rev-vdW-DF2 run on anti-CdCl2-type Y₂C finished: E_form = -0.36 eV atom⁻¹
r2SCAN+D4 run on cubic CaB₆ (Pm3̄m) finished: E_form = -0.47 eV atom⁻¹ [lab value: formation enthalpy -28.6 kcal/mol (298 K)]
r2SCANh run on AlB2-type TaB2 (P6/mmm) finished: rigidity modulus μ of the isotropic aggregate = 217 GPa, polycrystalline Young's modulus E = 532 GPa, Poisson coefficient ν in the isotropic approximation = 0.227, elastic modulus C11 = 646 GPa, elastic modulus C12 = 145 GPa, elastic modulus C13 = 217 GPa [lab value: shear modulus 228 GPa (powder), Young's modulus 550 GPa]
r²SCAN run on tetragonal BaMn₂P₂ (I4/mmm) finished: a-axis lattice constant = 4.036 Å, c = 13.070 Å [lab value: a = 4.037, c = 13.061 Å (diffraction)]
vdW-DF-cx run on Pb2MnO4 (P-421c) finished: theoretical bandgap = 1.37 eV
BLYP run on Co₃Al₂Si₃O₁₂ garnet (remark: in its own antiferromagnetic order) finished: total magnetic moment per atom = 0.00 μ_B/atom
r2SCAN+D3 run on cubic Y2O3 (Ia-3) finished: rigidity modulus μ of the isotropic aggregate = 66.3 GPa, polycrystalline Young's modulus E = 174 GPa, Poisson coefficient ν in the isotropic approximation = 0.309, elastic modulus C11 = 225 GPa, elastic modulus C12 = 115 GPa, elastic modulus C13 = 115 GPa [lab value: shear modulus 67 GPa, Young's modulus 173 GPa, Poisson's ratio 0.3 (polycrystal, 99.99% dense, ultrasonic pulse-echo), C11 223.6 GPa (single crystal, 295 K, Brillouin spectroscopy), C12 112.4 GPa (single crystal, 295 K, Brillouin spectroscopy)]
r2SCAN+rVV10 run on sulvanite Cu₃NbS₄ finished: volume per atom = 20.1 Å^3/atom [lab value: volume 20.80 Å³/atom (294 K, diffraction)]
PBEsol run on rhombohedral LaIr₃ (R3̄m) finished: a-axis lattice constant = 5.345 Å, c = 26.376 Å [lab value: a = 5.32, c = 26.34 Å (rhombohedral PuNi3 type, hexagonal setting, diffraction)]
LAK run on wolframite InNbO₄ finished: elastic modulus C33 = 285 GPa, elastic modulus C44 = 68.6 GPa, elastic modulus C66 = 47.2 GPa
SCAN run on hexagonal Be (P6₃/mmc) (remark: without LO-TO splitting) finished: highest-frequency Γ mode without LO–TO splitting = 692 1/cm
HSE06 run on monoclinic K₂CuGa₃Se₆ (C2/c) finished: volume per atom = 26.8 Å^3/atom [lab value: volume 26.18 Å³/atom (293 K, diffraction)]
LDA run on tetragonal CeC2 (I4/mmm) finished: total magnetic moment per atom = 0.00 μ_B/atom
rVV10, Reuss's bound, as under hydrostatic pressure run on CdI2-type CoBr₂ finished: K_0 = 24 GPa [lab value: bulk modulus 24.9 GPa]
r2SCAN+D3, under hydrostatic pressure run on wolframite-type MgWO₄ (P2/c) finished: K_0 = 153 GPa [lab value: bulk modulus 160 GPa (wolframite, powder, high-pressure x-ray diffraction)]
r2SCAN0 run on GaNb4S8 (F-43m) finished: Nb spin magnetic moment m_s = 0.78 μB
r2SCAN0 run on O'3-NaNiO₂ finished: theoretical smallest valence-to-conduction band separation at the same k-point = 3.54 eV
B3LYP run on C14 YOs2 (P63/mmc) finished: E_form = -0.44 eV atom⁻¹ [lab value: formation enthalpy -74.4 kJ/mol (powder, direct synthesis calorimetry at 1473 K)]
BEEF-vdW run on 1T-VCl₂ finished: a-axis lattice constant = 3.625 Å, c = 6.115 Å [lab value: a = 3.601, c = 5.835 Å (CdI2 type)]
r²SCAN run on orthorhombic NaBaP₃O₉ (P2₁2₁2₁) finished: volume per atom = 14.1 Å^3/atom [lab value: volume 14.02 Å³/atom (diffraction)]
BLYP run on cubic AgI (F4̄3m) finished: static relative permittivity = 8.5 [lab value: static permittivity 7 (zinc blende)]
vdW-DF-cx run on ScMn₂ Laves phase (remark: in its own antiferromagnetic order) finished: total magnetic moment per atom = 0.00 μ_B/atom
PBE run on orthorhombic CsPbBr₃ finished: volume per atom = 41.9 Å^3/atom [lab value: volume 39.66 Å³/atom (293 K, diffraction)]
vdW-DF2 run on Ti₂InC MAX phase finished: rigidity modulus μ of the isotropic aggregate = 81.7 GPa, polycrystalline Young's modulus E = 196 GPa, Poisson coefficient ν in the isotropic approximation = 0.200, elastic modulus C11 = 242 GPa, elastic modulus C12 = 56.6 GPa, elastic modulus C13 = 44.8 GPa